crystal  space group  case  observed  method  remark  result
Sn2PtFeNb2  I-42d  +3% biaxial strain in the (100) plane  -  DFT-r2SCAN  -  theoretical lowest direct band-gap energy E_dir 0.845 eV
Cs3SeO4F  P-43m  on the lattice of Cs3TeO4F  -  DFT-PBEsol  -  theoretical lowest direct band-gap energy E_dir 3.853 eV
Ba2YK5S6  C2/m  -  -  DFT-PBEsol  -  theoretical lowest direct band-gap energy E_dir 1.335 eV
ordered Mg0.5Hg0.5Te  Pmn2_1  -  -  DD-PBE0  -  theoretical lowest direct band-gap energy E_dir 1.262 eV
CaIrO3-type MgGeO3  -  -  MgGeO3 (Pbca): optical gap 5.68 eV (polycrystal, 295 K, diffuse reflectance)  WC  -  theoretical lowest direct band-gap energy E_dir 2.911 eV
Cd4SSe2Te  R3m  -2% biaxial strain in the (10-10) plane  -  HISS  -  theoretical lowest direct band-gap energy E_dir 1.140 eV; strain energy 5.752 meV/atom; mean biaxial stress (tension positive) -1.587 GPa
MgBe2ZnS4  P-42m  -  -  GW (G0W0@HSE06)  -  theoretical lowest direct band-gap energy E_dir 4.941 eV
ZnS  P3m1  +2.4% biaxial strain in the (0001) plane, other dimensions held  unstrained ZnS (zincblende, F-43m): band gap 3.7 eV (300 K)  HISS  -  theoretical lowest direct band-gap energy E_dir 3.681 eV
ordered In0.75Ga0.25P0.75As0.25  R3m  -  -  DFT-r2SCAN  -  theoretical lowest direct band-gap energy E_dir 0.495 eV
ordered GaAs0.4Sb0.6  I-4m2  -  -  DFT (LDA)  doubtful: the gap is so narrow that the bands may be crossed or inverted  theoretical lowest direct band-gap energy E_dir 0.045 eV
Be2Si2PSb3  C2  -  -  mBEEF  -  theoretical lowest direct band-gap energy E_dir 1.175 eV
ordered PbSe0.6Te0.4  Immm  at 4 GPa  -  WC  doubtful: the gap is so narrow that the bands may be crossed or inverted  theoretical lowest direct band-gap energy E_dir 0.103 eV